First-principles data

compound & space group & system & functional & mean atomic volume [Å³ per atom] & experiment \\
\hline
Hg$_{2}$SSe & P-4m2 & - & PBE & 28.9 & - \\
TcNi & P4/mmm & superlattice, 3/3 stacking & PET-OMat-S (machine-learned potential) & 12.7 & - \\
Li$_{2}$TaNbN$_{2}$Cl$_{2}$ & P-6m2 & superlattice, 1/1 stacking & PET-MAD-S 1.6 (machine-learned potential) & 13.2 & - \\
L10 NiFe & P4/mmm & - & SevenNet-0 (machine-learned potential) & 11.3 & volume 11.49 Å³/atom (diffraction) \\
hcp hafnium metal & P6$_{3}$/mmc & - & SCAN & 21.5 & volume 22.38 Å³/atom (diffraction) \\
In$_{2}$AlGaO$_{6}$ & R3 & superlattice, 2/2 stacking & SevenNet-l3i5 (machine-learned potential) & 11.0 & - \\
LuSbN2F2 & P-4m2 & - & PET-MAD-S 1.6 (machine-learned potential) & 12.7 & - \\
BiTeF & P6$_{3}$mc & - & PET-MAD-S 1.6 (machine-learned potential) & 28.1 & - \\